MnSeO3 (Pnma): theory against experiment

Curie-Weiss temperature. Calculations give -55 K with r2SCAN+U fit to orders and -54 K with r2SCAN+U. Measurements give -80 K (orthorhombic, distorted perovskite type).

Volume. Calculations give 12.22 Å³/atom with r2SCAN+U+rVV10, 12.1 Å³/atom with r2SCAN+rVV10, 12.3 Å³/atom with r2SCAN, 12.42 Å³/atom with r2SCAN+U and 12.22 Å³/atom with r2SCANh. Experiment gives 12.33 Å³/atom (diffraction).

Néel temperature. Calculations give 39 K with r2SCAN+U fit to orders, Monte Carlo and 39 K with r2SCAN+U. In the lab it is 53.5 K (distorted perovskite, neutron powder diffraction) and 51 K (orthorhombic, distorted perovskite type, also weak ferromagnetism below TN).